* osmium(IV) oxide (space group P42/mnm): BLYP net magnetic moment 0.00 μB per atom
* BaEu2ZnO5 (space group Pnma): BLYP net magnetic moment 1.33 μB per atom
* CaC2-type potassium hyperoxide: revPBE+D3 net magnetic moment 0.33 μB per atom
* hcp cobalt metal (space group P63/mmc): GGA-PBE net magnetic moment 1.62 μB per atom [lab value: saturation moment per atom 1.716 μB]
* MnI2 (space group P-3m1): PBE0 (remark: in its own antiferromagnetic order) net magnetic moment 0.00 μB per atom
* C15 HfV2: r2SCANh (remark: in its own antiferromagnetic order) net magnetic moment 0.00 μB per atom
* barringerite (diiron phosphide): OFR2 net magnetic moment 0.99 μB per atom [lab value: saturation moment per atom 0.9567 μB (hexagonal Fe2P type, magnetisation)]
* cobalt(II,III) sulfide (space group Fd-3m): rev-vdW-DF2 net magnetic moment 0.00 μB per atom